CSi5 in Amm2 | GGA-PBE | volume per atom: 16.9 Å³/atom
FeP₂S₄ in Pnma, no. 62, at 3 GPa | RPBE (remark: doubtful) | calculated minimum direct energy gap: 0.400 eV
Al₃As₂Sb in P3m1, no. 156 | LDA | calculated minimum direct energy gap: 0.553 eV
TiTa2NbRu4 in Cmmm | SCAN | calculated bandgap: 0.00 eV
MnAs₂PO₉ in C2/c, no. 15 | PBE+U | maximum atom-resolved spin moment: 3.840 μ_B
marcasite-type RuSb₂, +1.2% biaxial strain in the (001) plane | GGA-PBE (remark: without LO-TO splitting) | ω_max(Γ): 222 cm⁻¹
tetragonal AgO, +1.5% biaxial strain in the (100) plane | GGA-PBEsol | volume per atom: 13.3 Å³/atom [measured: unstrained AgO (I41/a): volume 13.31 Å³/atom (diffraction)]
BiIn₃Se₂Te₄, nanosheet | GGA-PBE (remark: doubtful) | electron affinity χ: 4.81 eV
hexagonal Y₂O₃ in P3̄m1, no. 164, at 3 GPa | GGA-PBE | volume per atom: 13.5 Å³/atom [measured: Y2O3 (Ia-3) at ambient pressure: volume 14.87 Å³/atom (diffraction)]
Li₂PbNP in P4/mmm, no. 123 | PBE+D3(BJ) | volume per atom: 14.9 Å³/atom
Sn3GeO8 in Immm, -0.75% uniaxial strain along [010] | rigid-ion Morse (force field) | volume per atom: 11.3 Å³/atom
ordered Hg₀.₅Zn₀.₅S in P6₃mc, no. 186 | GGA-PBE (remark: doubtful) | ΔHf: -0.42 eV atom⁻¹
ordered Ge₀.₆₂₅Sn₀.₃₇₅ in P3m1, no. 156, -3% biaxial strain in the (11-20) plane, other dimensions held | PET-OMat-S (machine-learned potential) | energy difference ΔE with respect to the unstrained lattice: 19.92 meV atom⁻¹ | average of the two in-plane principal stresses (tension taken as positive): -3.979 GPa
D03 Mn₃Si | GGA-PBE (remark: doubtful) | net magnetization: 0.26 μB/atom
ordered W₀.₅Mo₀.₅Ge₀.₇₅Si₁.₂₅ in Pm, no. 6, +3% uniaxial strain along [010] | MACE-MPA-0 (machine-learned potential) | energy difference ΔE with respect to the unstrained lattice: 17.37 meV atom⁻¹ | uniaxial stress (+ tensile, − compressive): 12.68 GPa
ordered Sn₀.₂₅Si₀.₇₅ in P3̄m1, no. 164 | RPBE | min. optical phonon freq. at Γ (imag. as negative): 47.91 cm⁻¹
ordered Ba₀.₅Sr₀.₅HfO₃ in P4/mmm, no. 123, +2% uniaxial strain along [110] | GGA-PBEsol | electron effective mass m*: 0.45 mₑ
Cu₂CoSnS₄ in C2, no. 5 | GGA-PBEsol | calculated bandgap: 0.00 eV
Ga₂ScBN₄ in Pm, no. 6 | GGA-PBEsol | ρ: 4.919 g cm⁻³ | average distance from each atom to its closest neighbor: 1.771 Å | lattice parameter a: 5.028 Å | unit-cell parameter b: 3.132 Å | cell length c: 5.385 Å | interaxial angle β in the conventional cell: 90.36 degrees
CaMg₂Mn₂O₇ in Cmc2₁, no. 36 | r²SCAN | net magnetization: 0.50 μB/atom
ordered Mg₀.₂₅Zn₀.₇₅O in Pm, no. 6 | BLYP | calculated bandgap: 1.46 eV [measured: Mg0.25Zn0.75O (alloy, wurtzite, P63mc): band gap 3.8 eV (film, 300 K, optical absorption)]
In3GaP4 in P-43m | GGA-PBEsol | volume per atom: 24.0 Å³/atom
ScSbSe2Te in R3m | LDA | c13: 19.53 GPa | c33: 54.54 GPa | c44: 20.12 GPa | Poisson's ratio (Hill): 0.252
AuInO₂ in R3̄m, no. 166 | r2SCAN+rVV10 | Hill shear modulus: 33.99 GPa | polycrystalline Young's modulus (Hill): 94.58 GPa | c11: 187.2 GPa | c12: 88.11 GPa | c13: 118.4 GPa
Ti₃C₂Ge MAX phase, +1.5% biaxial strain in the (0001) plane, other dimensions held | GGA-PBEsol | min. optical phonon freq. at Γ (imag. as negative): 82.05 cm⁻¹
In₂Al₅PAs₆ in Cm, no. 8 | GGA-PBE | hole effective mass mh* harmonically averaged over directions: 0.196 mₑ
HfSeTe, sheet | rSCAN | electron affinity χ: 4.75 eV
Pd₃NiGe₂Si₂ in Pm, no. 6 | TPSS | density of states within about 0.2 eV of the Fermi energy: 0.274 states/eV per atom
MoCo in P4/mmm | GGA-PBE | net magnetization: 0.65 μB/atom
ReO3-type WO₃, -2% biaxial strain in the (001) plane | AM05 | energy difference ΔE with respect to the unstrained lattice: 26.39 meV atom⁻¹ | average of the two in-plane principal stresses (tension taken as positive): -15.64 GPa
B1 MgO, +2.4% biaxial strain in the (001) plane | SevenNet-0 (machine-learned potential) | energy difference ΔE with respect to the unstrained lattice: 7.867 meV atom⁻¹ | average of the two in-plane principal stresses (tension taken as positive): 5.313 GPa
Cd2SeTe in P3m1, +1.5% biaxial strain in the (0001) plane | GGA-PBE | energy difference ΔE with respect to the unstrained lattice: 2.746 meV atom⁻¹ | average of the two in-plane principal stresses (tension taken as positive): 1.001 GPa